Calculated properties

- SnAu2CaS4 (I222, #23): r2SCAN+rVV10 cell volume per atom 24.3 Å^3/atom
- InCo3Ti2 (P-3m1, #164): DFT-r2SCAN cell volume per atom 13.7 Å^3/atom
- CoFeHf4 (I422, #97): DFT-r2SCAN cell volume per atom 18.0 Å^3/atom
- Ga2ZnTi9 (P4/mmm, #123): DFT-r2SCAN cell volume per atom 16.2 Å^3/atom
- RhWP2 (P63/mmc, #194): DFT-r2SCAN cell volume per atom 14.5 Å^3/atom
- K2W3O12Te (P21/c, #14): DFT-r2SCAN cell volume per atom 15.1 Å^3/atom [measured: volume 15.08 Å³/atom (diffraction)]
- BaHfAs2O8 (P-3, #147): DFT-r2SCAN cell volume per atom 15.5 Å^3/atom
- Au3Sb (Pmmn, #59): DFT-r2SCAN cell volume per atom 20.5 Å^3/atom
- LaNiP (I41md): DFT-r2SCAN cell volume per atom 19.1 Å^3/atom
- Tl3AsCl6 (P21/c, #14): r2SCAN+rVV10 cell volume per atom 28.9 Å^3/atom
- LaIr2B2N (I4/mmm): DFT-r2SCAN cell volume per atom 12.8 Å^3/atom
- ZnPd2Mn (Pmmm, #47): DFT-r2SCAN cell volume per atom 14.4 Å^3/atom
- Cu4ULuSi4 (P4/mmm, #123): DFT-r2SCAN cell volume per atom 15.4 Å^3/atom
- Na2CeO3 (C2/m): DFT-r2SCAN cell volume per atom 14.2 Å^3/atom
- BaHgOsO6 (C2): DFT-r2SCAN cell volume per atom 17.4 Å^3/atom
- Bi4CuNiLa2 (P-4m2, #115): r2SCAN+rVV10 cell volume per atom 26.1 Å^3/atom
- RuSrO4Cl (P-1, #2): DFT-r2SCAN cell volume per atom 19.0 Å^3/atom
- LaInBr4 (R-3m): r2SCAN+rVV10 cell volume per atom 34.2 Å^3/atom
- GaAuMn (P-6m2, #187): DFT-r2SCAN cell volume per atom 16.5 Å^3/atom
- In5Ni2Ti4 (P2/m, #10): DFT-r2SCAN cell volume per atom 18.0 Å^3/atom
- Al2Cu3Ca (P6/mmm, #191): DFT-r2SCAN cell volume per atom 16.1 Å^3/atom
- WMg2CuO6 (P21/c, #14): r2SCAN+U cell volume per atom 10.6 Å^3/atom
- TiIn2F6 (C2/m, #12): r2SCAN+U+rVV10 cell volume per atom 16.9 Å^3/atom
- ScCoSn (Cmcm): DFT-r2SCAN cell volume per atom 17.9 Å^3/atom